As4Se2S3 [C2/c, no. 15], -3.6% uniaxial strain along [100] / r2SCAN+rVV10 / electron effective mass 0.55 m_e
Zr5N4 [R-3m, no. 166], at 15 GPa / DFT (PBEsol) / volume 12.3 Å³/atom
Y4Co3Zn [Pmm2, no. 25], +1% biaxial strain in the (010) plane, other dimensions held / r2SCAN meta-GGA (remark: doubtful: it relaxed to a cell whose proportions differ from the given one's by over 8%) / magnetic moment 0.23 μB/atom
hcp aluminum, +1.6% uniaxial strain along [0001] / r2SCAN+D3(BJ) (remark: doubtful: the k-mesh, or the interpolation on it, may be too coarse) / volume 15.8 Å³/atom [measured: unstrained Al (Fm-3m): volume = 16.60 Å³/atom (diffraction)]
Cu2ZnSi2 [C2/m, no. 12], +2% biaxial strain in the (001) plane / r2SCAN meta-GGA / volume 14.9 Å³/atom
SnGeSi4N8 [Pm, no. 6] / r2SCAN meta-GGA / volume 11.6 Å³/atom
Sc3Ga2N5 [I-4m2, no. 119], -3.6% biaxial strain in the (001) plane, other dimensions held / HSE06 hybrid DFT / calculated band gap 3.04 eV
AsS (arsenic monosulfide) [C2/c, no. 15], at 1.5 GPa / DFT-LDA / hole mass (harmonic mean over directions) 0.500 m_e
BaAgNiAl5 [C2, no. 5] / r2SCAN meta-GGA / volume 19.4 Å³/atom
Ti2NbCo4Ge4 [Immm, no. 71], -0.75% biaxial strain in the (010) plane / BEEF-vdW / density of states within about 0.4 eV of the Fermi level 0.744 states/eV per atom
Hg4Se3S [Pm, no. 6] / r2SCAN+D4 / calculated band gap 1.24 eV
NaBrF2 [R-3m, no. 166], at 10 GPa / GLLB-SC (remark: doubtful: the differences between the cells may be largely numerical noise or rounding) / hole mass (harmonic mean over directions) 0.954 m_e
YCrRh6 [P4/mmm, no. 123] / DFT-LDA / density of states within about 0.2 eV of the Fermi level 0.840 states/eV per atom / shear modulus (Hill average) 123.5 GPa / Young's modulus (Hill average) 316.3 GPa / elastic constant C11 374.2 GPa / elastic constant C12 189.5 GPa / elastic constant C13 172.1 GPa
Sn2TiPbO6 [P4mm] / HSE06 hybrid DFT (remark: doubtful: it includes the strain energy of another functional's geometry) / formation energy -1.87 eV/atom
MgZn4Se4Te [Imm2, no. 44], -3.6% biaxial strain in the (001) plane / r2SCAN meta-GGA / longest distance from Zn to its first shell of neighbours 2.585 Å / strain normal to the (001) plane 4.121 %
KMg4PAs2 [P4/mmm, no. 123], at 4 GPa / QSGW / calculated smallest direct gap 1.755 eV